* CaSc4 (I4/mmm): r²SCAN avg. Bader vol. (Sc) 28.2 Å³, avg. Bader vol. (Ca) 19.6 Å³
* ordered Ba0.5Sr0.5Pd5 (Pmmm): r²SCAN CIE 1976 lightness 80, CIELAB a* 3, b* (CIELAB color) 1, chroma in the CIE L*a*b* colour space 3
* Y2NiRu (Amm2): r²SCAN avg. Bader vol. (Y) 16.7 Å³, avg. Bader vol. (Ni) 22.2 Å³, avg. Bader vol. (Ru) 28.2 Å³
* CeHCl2 (P63/mmc): r2SCAN+rVV10 density 4.02 g/cc
* PdPt3 (I4/mmm): r²SCAN μ_0M 0.28 T, DOS spin polarization at E_F -25 %
* CuPtWO6 (Pc): HSE theoretical band-gap energy 2.27 eV
* MgPt9In2 (P4/mmm): r²SCAN Pt-5d N(E_F) per eV per Pt atom 0.85, In-5s N(E_F) per eV per In atom 0.16, In-5p N(E_F) per eV per In atom 0.11
* K4HgNp3O12 (Im-3m): r²SCAN magnitude of m_s(Np) with SOC 0.89 Bohr magnetons
* AuCr2Te4 (Fd-3m): r2SCAN + spin-orbit coupling orbital moment μ_L of Au for spins parallel to the a axis 0.024 Bohr magnetons, orbital moment μ_L of Cr for spins parallel to the a axis 0.004 Bohr magnetons, orbital moment μ_L of Te for spins parallel to the a axis 0.003 Bohr magnetons
* Y5Sn11 (Immm): r²SCAN Y-4d N(E_F) per eV per Y atom 0.51, Sn-5s N(E_F) per eV per Sn atom 0.051, Sn-5p N(E_F) per eV per Sn atom 0.29
* Ce2PdPtP2 (P-6m2): r²SCAN μ_0M 0.19 T, DOS spin polarization at E_F 63 %
* orthorhombic BiB3O6: r2SCAN shifted to the HSE06 gap static refractive index n(0) 2.00, electronic dielectric constant 4.00, real refractive index (589 nm) 2.04, zero-frequency electronic birefringence Δn(0) 0.024, birefringence (λ = 589 nm) 0.027, ν_d 39 [expt.: BiB3O6 (C2): refractive index 1.7585 (single crystal, least principal value); BiB3O6 (monoclinic, C2): electronic permittivity 2.9 (single crystal, along b, 300 K, polarized IR reflectivity)]
* TlMgScCl6 (P-31c): r2SCAN+rVV10 formation energy per atom -2.13 eV/atom
* LaNi2Al3 (Cmcm): r²SCAN atomic volume 16.8 Å³ per atom [expt.: volume 17.06 Å³/atom (diffraction)]
* BaNiSi3 (I4mm): r²SCAN plasma energy 4.48 eV, Fermi-surface rms average of v_F 6.23 ×10⁵ m/s, ρλ 16.0 ×10⁻¹⁶ Ω m², smallest intraband plasma frequency 3.28 eV, largest principal plasma frequency 4.98 eV, ρ_0λ along the best axis 13.3 ×10⁻¹⁶ Ω m²
* CaTaO2N (P2_1/c): r2SCAN shifted to the HSE06 gap static refractive index n(0) 2.49, electronic dielectric constant 6.20, real refractive index (589 nm) 2.70, zero-frequency electronic birefringence Δn(0) 0.350, birefringence (λ = 589 nm) 0.497, direct absorption edge (α = 1 μm⁻¹) 2.52 eV